DFT results

- tetragonal Fe$_{2}$B (space group I4/mcm, tetragonal): r2SCAN incompressibility 240 GPa [experimental value: bulk modulus 164 GPa]
- CaCo2Si2 (space group I4/mmm): the RPA on a reaction (on r²SCAN's orbitals) energy released on reaction with solid S (RPA) 4.22 eV per S atom
- LiBSe$_{2}$ (space group I$\bar{4}$2d, tetragonal): HSE06 calculated minimum vertical gap between the valence and conduction bands 2.83 eV
- PbNi$_{6}$Y$_{12}$ (space group Im$\bar{3}$, cubic), (100) surface plane: r2SCAN work function Φ 3.11 eV
- IrSc$_{6}$O$_{12}$ (space group R$\bar{3}$, rhombohedral): PET-OMat corrected by r²SCAN, by classical dynamics at 300 K coefficient of linear thermal expansion (CLTE) at room temperature from MD simulations using a DFT-corrected machine-learning potential 9.7 ×10⁻⁶ K⁻¹
- Bi$_{2}$RhCa (space group P4/nmm, tetragonal): r2SCAN calculated density 9.02 g/cc, formation energy with respect to competing phases 30 meV per atom, E$_{coh}$ 3.56 eV/atom, Fermi-level density of states 0.50 per eV per atom
- Cs2Na2B10O17 (space group C2/c): HSE06 bulk modulus calculated with the HSE06 hybrid functional 31 GPa, elastic shear modulus μ at the HSE06 level 23 GPa, E (HSE06) 54 GPa
- Ta$_{3}$Se$_{2}$ (space group I4/mmm, tetragonal): r²SCAN+rVV10 net magnetic moment μ 0.00 μB/atom
- Zr3GaO (space group Cmcm): r2SCAN net magnetic moment μ 0.00 μB/atom
- Ir$_{5}$FeSc$_{2}$B$_{2}$ (space group P4/mbm, tetragonal): r2SCAN largest site-resolved magnetic moment 3.40 μ_B, J$_{s}$ 0.40 T, absolute DOS spin polarization at E$_{F}$ 29 %, energy gain of the FM state over the most stable alternative spin configuration 11 meV per magnetic atom
- Pd$_{4}$Ca$_{2}$Ge$_{3}$ (space group Cmce, orthorhombic), (131) surface plane: r2SCAN work function Φ 3.94 eV
- RhFeZnO$_{4}$ (space group Imma, orthorhombic): r²SCAN+U net magnetic moment μ 0.00 μB/atom
- MnLaSi (space group P4/nmm, tetragonal): revTPSS largest site-resolved magnetic moment 1.91 μ_B, J$_{s}$ 0.36 T, absolute DOS spin polarization at E$_{F}$ 74 %, energy gain of the FM state over the most stable alternative spin configuration 8 meV per magnetic atom [experimental value: ordered moment 3.27 μB (powder, for Mn, 1.4 K, neutron diffraction), saturation moment per atom 0.08 μB (PbFCl type)]
- Ni$_{4}$GdB (space group P6/mmm, hexagonal): r2SCAN largest site-resolved magnetic moment 7.05 μ_B, J$_{s}$ 1.11 T, absolute DOS spin polarization at E$_{F}$ 8 %, energy gain of the FM state over the most stable alternative spin configuration 7 meV per magnetic atom [experimental value: saturation moment per atom 1.23 μB]
- tetragonal WO$_{3}$ (space group P4/nmm, tetragonal): HSE06 calculated minimum vertical gap between the valence and conduction bands 1.76 eV, calculated density 6.94 g/cc, formation energy with respect to competing phases 8 meV per atom [experimental value: WO3 (P21/c): smallest direct gap 3.5 eV (direct optical gap, photoelectrochemical), density 7.16 g/cm³]
- AlLi$_{3}$H$_{6}$ (space group R$\bar{3}$, rhombohedral): r2SCAN calculated minimum vertical gap between the valence and conduction bands 4.42 eV